DFT results

Zr2N2Te (P-3m1, trigonal), +1.5% uniaxial strain along [11-20]; LDA; density of states within about 0.2 eV of the Fermi level 0.138 states/eV per atom
Ba2Si3O8 (dibarium trisilicate) (P21, monoclinic), +1.5% biaxial strain in the (001) plane; r2SCAN+D3(BJ)-ATM; volume 15.8 Å³/atom; vs experimental value: unstrained Ba2Si3O8 (P21): volume 15.67 Å³/atom (diffraction)
Al4CoRh2Ag (R-3m, rhombohedral); MACE-MPA-0 (machine-learned potential); formation energy -0.66 eV/atom
Co3WTa (Cc, monoclinic); PBEsol; lattice constant a 5.233 Å; lattice constant b 8.206 Å; lattice constant c 6.418 Å; density 14.28 g/cm³; mean distance to the nearest neighbour 2.371 Å; β of the conventional cell 113.9 °